Within r²SCAN+rVV10, PdSi2 (Pnnm, No. 58) is found to have a volume of 15.7 Å³/atom.

ZnAg2SiS4 (I-4, No. 82) was studied in r²SCAN, where its volume equals 20.8 Å³/atom.

In2Li2STe3 (C2, No. 5) was studied in r²SCAN, where its lowest optical phonon at the zone centre (negative if imaginary) equals 53.37 cm⁻¹, its mean electronic relative permittivity equals 6.139 and its long-wavelength refractive index (mean over directions) equals 2.478.

Within MS2, MnNiPdSe6 (P312) (remark: not the ground state; doubtful: it includes the strain energy of another functional's geometry) is found to have an energy of formation of -0.39 eV/atom.

Within OFR2, GaAu2Zr3 (P4/mmm, No. 123) is found to have a density of states within about 0.2 eV of the Fermi level of 0.812 states/eV per atom.

HfBaS3 (R-3c, No. 167) was studied in r²SCAN+D3(BJ)-ATM, where its static permittivity equals 53.3.

Within PET-MAD-S 1.6 (machine-learned potential), SrCs2F4 (I4/mmm, No. 139) (at 2 GPa) (remark: without LO-TO splitting) is found to have a top optical phonon of 411 cm-1.

Rb3TeO3F3 (R3, No. 146) (on the lattice of Cs3TeO3F3) was studied in PBEsol, where its lowest optical phonon at the zone centre (negative if imaginary) equals 53.04 cm⁻¹, its mean electronic relative permittivity equals 2.404, its long-wavelength refractive index (mean over directions) equals 1.551 and its birefringence (extraordinary less ordinary index) equals -0.018.

ScBrI2 (Cm) was studied in DD-r²SCANH, where its calculated band gap equals 4.62 eV.

Within mBEEF, MgCa2O3 (Immm, No. 71) (at 4.5 GPa) is found to have a volume of 12.2 Å³/atom.

Within r²SCAN, ZrGe2O6 (P-31m, No. 162) is found to have a calculated smallest direct gap of 4.309 eV.

Within PBEsol, rock-salt ZrN (+1.6% biaxial strain in the (110) plane) is found to have a volume of 12.0 Å³/atom. Measurements on unstrained ZrN (Fm-3m) find a volume of 11.99 Å³/atom (diffraction).

La6As2Se3S (C2) (on the lattice of La6P2Se3S) was studied in HSE06, where its calculated band gap equals 0.00 eV.

Ir3V (Pm-3m, No. 221) was studied in LDA, where its volume equals 13.4 Å³/atom. Measurements on it find a volume of 13.83 Å³/atom (diffraction).

Within PBEsol, Ga2CoSe4 (I-42m, No. 121) (on the lattice of MnGa2Se4) is found to have a mean distance to the nearest neighbour of 2.388 Å and a mean distance from the Co site to its 4 nearest neighbours of 2.364 Å.

Within r²SCAN, LiNaKAs (R3m, No. 160) is found to have a mean electron mass of 0.14 m_e.

Within r²SCAN, Y2OS2 (Ibam, No. 72) is found to have a mean electronic relative permittivity of 5.763 and a long-wavelength refractive index (mean over directions) of 2.401.

Within LAK, NbTiHfN3 (I4mm, No. 107) (at 4.5 GPa) is found to have a density of states within about 0.2 eV of the Fermi level of 0.307 states/eV per atom.

Within PBEsol, HgSiF6 (R-3, No. 148) (on the lattice of HgGeF6) is found to have a static permittivity of 7.2.

Within r²SCAN, Al4YSr (F-43m, No. 216) (+1% biaxial strain in the (110) plane, other dimensions held) is found to have a mean distance to the nearest neighbour of 3.008 Å, a shortest distance from Al to its first shell of neighbours of 2.829 Å and a longest distance from Al to its first shell of neighbours of 2.887 Å.

Within rVV10, BN (Fmm2) is found to have a volume of 9.1 Å³/atom. Measurements on BN (F-43m) find a volume of 5.91 Å³/atom (diffraction).

Within PBEsol, Zn4SeSPo2 (I-4, No. 82) (+1% uniaxial strain along [110]) is found to have an energy relative to the unstrained cell of 0.496 meV/atom and a uniaxial stress, positive in tension of 0.618 GPa.

Cr3Si-type V3Ge (-1.5% uniaxial strain along [001]) was studied in HSE12s, where its calculated band gap equals 0.00 eV. When unstrained V3Ge (A15, Pm-3n) is measured, the band gap is 0 eV (a metal, no gap).

Ir2TiCa (P4/mmm, No. 123) was studied in r²SCAN, where its energy of formation equals -0.70 eV/atom.